First-principles data

Within PBE+D3, CoP3 (Im-3) is found to have a single-crystal elastic constant C33 of 339 GPa, a single-crystal elastic constant C44 of 117 GPa and a single-crystal elastic constant C66 of 117 GPa.
Within vdW-DF3-opt2, A15 V3Si (Pm-3n) is found to have a shear modulus (isotropic average) of 46.1 GPa, an isotropic Young's modulus of 129 GPa, an isotropic Poisson ratio ν of 0.395, a single-crystal elastic constant C11 of 239 GPa, a single-crystal elastic constant C12 of 187 GPa and a single-crystal elastic constant C13 of 187 GPa. Experiment gives V3Si (Pm-3n) a Young's modulus of 213 GPa (ultrasonic), a Poisson's ratio of 0.298, a C11 of 287.3 GPa (A15, single crystal, 298 K) and a C12 of 151 GPa (single crystal, 77 K, ultrasonic).